| Crystal | Space group | Case | Theory | Remark | Calculated bandgap [eV] | observed |
|---|---|---|---|---|---|---|
| hexagonal Laves phase Co3Mn2Ge | - | (11-20) plane strained biaxially by -0.5% | DFT-HSE06 | - | 0.00 | - |
| ordered TiBr2.5Cl0.5 | Amm2, #38 | - | HISS | doubtful: a missing or small moment may come from starting with too little spin, or none | 1.73 | - |
| AlB2N2P | P3m1, #156 | at a pressure of 4 GPa | EV93 | - | 0.35 | - |
| ZrTeSe | P-3m1, #164 | - | HSE06+D3(BJ) | - | 0.00 | - |
| ordered In0.8Ga0.2N | I4/m, #87 | +1.6% uniaxial deformation along [100] | MS-B86bl | - | 0.17 | In0.8Ga0.2N (alloy, P63mc): band gap = 0.98 eV (film, 10 K, photoluminescence) |
| SnMg2Si2O8 | C2/m, #12 | - | DFT-HSE06 | - | 5.49 | - |
| TaMnSe3 | P21/m, #11 | at a pressure of 1 GPa | DFT-HSE06 | - | 0.00 | - |
| Bi2Ni2LaMg | P-3m1, #164 | - | DFT-r2SCAN | - | 0.00 | - |
| ZnWV | P3m1, #156 | - | BEEF-vdW | - | 0.00 | - |
| MnMgRb2F6 | P4/mmm, #123 | (001) plane strained biaxially by +1.5% | DFT-HSE06 | not the ground state | 5.06 | - |
| Al5P2As2Sb | C2, #5 | - | M11 | - | 5.87 | - |
| thortveitite-type Zn2P2O7 | - | - | LC-ωPBE | - | 11.63 | - |